{"formula": "AlCNb₂ MAX phase", "case": "(112̄0) facet, film 4.6 angstroms in thickness", "xc": "GGA-PBEsol", "WF [eV]": 3.69}
{"formula": "α-Si3N4", "sg": "P31c", "case": "Bi substituting for Si (site 1 of 2), 1 in 12", "xc": "GGA-PBEsol", "net μ_spin per cell [Bohr magnetons]": 0.999, "maximum site-projected spin moment [Bohr magnetons]": 0.229}
{"formula": "BeCSiTe", "sg": "R3m", "xc": "r2SCAN+D3(BJ)", "N(E) within ~0.2 eV of EF [states/eV per atom]": 0.168, "average band velocity magnitude at EF [10⁵ m/s]": 5.952}
{"formula": "w-boron nitride", "sg": "P6₃mc", "case": "(112̄0) facet, film 5.1 angstroms in thickness", "xc": "GGA-PBE", "VBM depth below vacuum [eV]": 6.57}
{"formula": "GaAl₂As₃ (gallium aluminum arsenide)", "case": "film with its surfaces parallel to the (100) planes, roughly 10 Å in thickness, corresponding to a {110} face of the cubic parent", "xc": "GGA-PBE", "VBM depth below vacuum [eV]": 5.20}
{"formula": "Zr2GaSb", "sg": "Amm2", "case": "(010) surface, 5.8 Å film", "xc": "GGA-PBEsol", "calculated band gap [eV]": 0.00}
{"formula": "tetragonal double perovskite GaO₆SbSr₂", "case": "neutral O monovacancy (4-fold site), 40 atoms per supercell, pure elements as reference", "xc": "PBEsol+D3(BJ)", "remark": "doubtful: it includes the strain energy of another functional's geometry", "formation energy [eV]": 3.50}
{"formula": "Hf₃Ge₂ (hafnium germanide)", "sg": "P4/mbm", "case": "(100) facet, film 7.1 angstroms in thickness", "xc": "GGA-PBE", "calculated band gap [eV]": 0.00, "measured": "bulk Hf3Ge2 (P4/mbm): band gap 0 eV (metallic, no gap)"}
{"formula": "ordered LiTa₀.₅Nb₀.₅O₃", "sg": "R3̄", "case": "(112̄0) facet, film 10.4 angstroms in thickness", "xc": "HSE06@PBE", "E_vac − E_CBM [eV]": 2.88}
{"formula": "Rb₄MoS₄ (rubidium molybdenum sulfide)", "sg": "P4̄3m", "xc": "GGA-PBEsol", "maximum site-projected spin moment [Bohr magnetons]": 1.324}
{"formula": "cesium hexafluorogermanate", "sg": "Fm3̄m", "case": "(110) facet, film 6.5 angstroms in thickness", "xc": "GGA-PBEsol", "surface energy per unit area [J m⁻²]": 0.18}
{"formula": "BaSb2O6", "sg": "P-31m", "xc": "GGA-PBE", "V/N [Å³ per atom]": 16.3, "measured": "volume 15.59 Å³/atom (294 K, diffraction)"}
{"formula": "CoPd", "sg": "P-6m2", "case": "(11-20) surface, 5.3 Å film", "xc": "MACE-MPA-0 (machine-learned potential)", "surface energy per unit area [J m⁻²]": 1.65}
{"formula": "spinel zinc gallate", "xc": "MACE-MPA-0+D3(BJ) (machine-learned potential)", "V/N [Å³ per atom]": 10.6}
{"formula": "fcc ruthenium metal", "case": "substitutional Zn dopant, 1 out of 27", "xc": "GGA-PBEsol", "remark": "doubtful: it includes the strain energy of another functional's geometry", "substitution energy E_sub [eV]": 0.06}
{"formula": "ordered Ga₀.₃₇₅Al₀.₆₂₅As₀.₅Sb₀.₅", "sg": "P3m1", "xc": "GGA-PBEsol", "length of lattice vector a [Å]": 4.176, "c-axis lattice parameter [Å]": 27.52}
{"formula": "V₄Fe₄BiSb₃ (vanadium iron bismuth antimonide)", "sg": "P4̄3m", "xc": "r²SCAN", "density [g/cm³]": 8.584, "mean NN distance [Å]": 2.495, "length of lattice vector a [Å]": 5.786, "avg. distance from Sb to its 4 NNs [Å]": 2.495, "avg. distance from Bi to its 4 NNs [Å]": 2.538}
{"formula": "rutile HfO2", "sg": "P42/mnm", "case": "(001) surface, 8.1 Å film", "xc": "LDA", "calculated direct gap Eg,dir [eV]": 3.255, "measured": "bulk HfO2 (monoclinic, P21/c): smallest direct gap 5.61 eV (powder, 300 K, diffuse reflectance)"}
{"formula": "ZrTi₂N₃ (zirconium titanium nitride)", "sg": "Immm", "xc": "LDA", "remark": "doubtful: it includes the strain energy of another functional's geometry", "E_f [eV atom⁻¹]": -2.35}
{"formula": "CIY", "sg": "C2/m", "case": "2D sheet, thickness of 2 layers", "xc": "GGA-PBE", "WF [eV]": 4.35}
{"formula": "strontium nitride chloride", "sg": "R3̄m", "case": "neutral Sr monovacancy, biaxially strained by +1% in the (0001) plane, supercell of 28 atoms, pure-element chemical potentials", "xc": "GGA-PBE", "remark": "doubtful: it includes the strain energy of another functional's geometry", "formation energy [eV]": 3.88}
{"formula": "GaAl₂F₉ (gallium aluminum fluoride)", "sg": "Cmmm", "xc": "HSE06@PBE", "calculated widest gap in the density of states around EF [eV]": 8.515, "calculated electronic gap between occupied and empty levels [eV]": 8.515}
{"formula": "ordered Hf₀.₂Zr₀.₄Ti₀.₄N", "sg": "Immm", "xc": "LDA", "remark": "doubtful: it includes the strain energy of another functional's geometry", "enthalpy of mixing ΔH_mix from the Immm end members HfZr₄N₅ and HfTi₄N₅ [meV atom⁻¹]": 37.07}
{"formula": "ordered Ta₀.₅Nb₀.₅C", "sg": "P4/mmm", "case": "(110) facet, film 6.7 angstroms in thickness", "xc": "GGA-PBEsol", "N(E) within ~0.2 eV of EF [states/eV per atom]": 0.393}
{"formula": "SnSiGe2", "sg": "R3m", "case": "B substituting for Si, 1 in 7", "xc": "optB88-vdW", "substitution energy E_sub [eV]": 1.05}
{"formula": "Ga2AsBi", "sg": "R3m", "case": "Te substituting for As, 1 in 13", "xc": "MACE-MPA-0 (machine-learned potential)", "substitution energy E_sub [eV]": 0.01}
{"formula": "IrCuAl2", "sg": "P4/mmm", "xc": "GGA-PBEsol", "elastic tensor component C13 [GPa]": 152.5, "elastic tensor component C33 [GPa]": 219.4, "elastic tensor component C44 [GPa]": 118.8}
{"formula": "Th₂CeO₆ (thorium cerium oxide)", "sg": "Immm", "case": "neutral O monovacancy (next to 2 Ce and 2 Th), 36 atoms per supercell, pure elements as reference", "xc": "GGA-PBEsol", "formation energy [eV]": 4.48}
{"formula": "InAlAsBi", "sg": "R3m", "case": "(11-20) surface, 6.7 Å film", "xc": "r²SCAN", "E_vac − E_CBM [eV]": 4.43}
{"formula": "wurtzite zinc telluride", "case": "(112̄0) facet, film 8.6 angstroms in thickness", "xc": "HSE06@PBE", "calculated band gap [eV]": 2.98, "measured": "ZnTe (P63mc): optical gap 3.13 eV (nanostructure, 1.5 nm, (11-20) face, UV-Vis absorption)"}
{"formula": "rutile stannic oxide", "case": "neutral Sn monovacancy, 24-atom host supercell", "xc": "HSE", "calculated electronic gap between occupied and empty levels [eV]": 0.000, "net μ_spin per cell [Bohr magnetons]": 4, "maximum site-projected spin moment [Bohr magnetons]": 0.556}
{"formula": "CoWP", "sg": "Pnma", "xc": "GGA-PBE", "length of lattice vector a [Å]": 5.789, "b-axis length [Å]": 3.754, "c-axis lattice parameter [Å]": 6.744, "density [g/cm³]": 12.41, "mean NN distance [Å]": 2.252, "avg. distance from W to its 15 NNs [Å]": 2.766}